formula  space group  case  lab value  theory  electron-phonon resistivity at 300 K [micro-ohm cm]
B2 AlRu  -  +1.6% [110] uniaxial strain  unstrained AlRu (Pm-3m): resistivity 14.3 μΩ cm (polycrystal, 300 K, van der Pauw)  PBEsol  7.0
TaNb2 intermetallic  Fd-3m, cubic  keeping the TaV2 lattice  -  PBEsol  13.4